anatase HfO$_2$, +3.6% [110]/[001] shear strain by PBEsol (remark: without LO-TO splitting) => highest optical phonon frequency at Γ 657 cm-1; vs expt.: unstrained HfO2 (monoclinic, P21/c): highest zone-centre phonon = 774 cm⁻¹ (highest Raman-active mode, Raman spectroscopy)
NiSb in P63/mmc, started as wurtzite by PBEsol => electronic density of states near the Fermi level (within about 0.2 eV) 0.699 states/eV per atom, Fermi velocity averaged over the Fermi surface 5.564 10⁵ m/s, energy difference ΔE with respect to the P63/mmc phase 375.0 meV per atom
La3FeAl2O9 in P4/mmm by PBEsol (remark: doubtful: the k-mesh, or the interpolation on it, may be too coarse) => largest on-site spin moment 2.220 μB
MnFe$_4$B$_2$P in I4/mcm, #140, under biaxial strain of -4.5% in the (100) plane, other dimensions fixed by CHGNet 0.3.0 (machine-learned potential) => strain energy per atom 48.80 meV per atom, average in-plane stress (tensile positive) -20.45 GPa
PdS$_2$ in P6$_3$/mmc, #194 by PBE+D3(BJ) => volume 20.1 Å³/atom; vs expt.: PdS2 (Pbca): volume = 18.99 Å³/atom (diffraction)
BaNCTeCl in P21/m by PW91 (remark: doubtful) => harmonic mean of the directional hole effective masses 1.678 m_0
Ga$_2$AlN$_3$ in Immm, #71, +1% [001] uniaxial strain by optB88-vdW => harmonic mean of the directional hole effective masses 0.600 m_0
PbFe$_2$TiO$_6$ in R3, #146 by PET-OMat-S (machine-learned potential) => c$_{44}$ 40.90 GPa, VRH Poisson's ratio 0.336, polycrystalline longitudinal sound velocity 5.792 km/s, speed of sound (shear waves, polycrystal) 2.881 km/s, Debye temperature Θ$_D$ from the average sound velocity 421.1 K